When ZnNi3O4 (#166) is calculated with PET-OMat-S (machine-learned potential), the volume per atom is 10 Å³/atom. When anti-ReO3 Cu3N (-1.2% uniaxial strain along [001]) is calculated with PBEsol, the volume per atom is 13 Å³/atom. When unstrained Cu3N (Pm-3m) is measured, the volume is 13.87 Å³/atom (diffraction). We ran r2SCAN on WReO6 (P4/mmm) (+3% biaxial strain in the (110) plane) and found that its volume per atom is 14 Å³/atom. We ran r2SCAN on InAg3O2 (Cmme) (at 8 GPa) and found that its volume per atom is 16 Å³/atom. When Mn3Ge (#223) (-1% uniaxial strain along [001]) is calculated with SevenNet-l3i5 (machine-learned potential), the volume per atom is 12 Å³/atom. We ran CHGNet 0.3.0 (machine-learned potential) on ReTe2 (#205) (+1.6% biaxial strain in the (110) plane) and found that its volume per atom is 24 Å³/atom. We ran PBEsol on GaAlNAs (#156) and found that its volume per atom is 16 Å³/atom. When VMo4 (#69) (-4.5% uniaxial strain along [100]) is calculated with PET-OMAD-S (machine-learned potential), the volume per atom is 15 Å³/atom.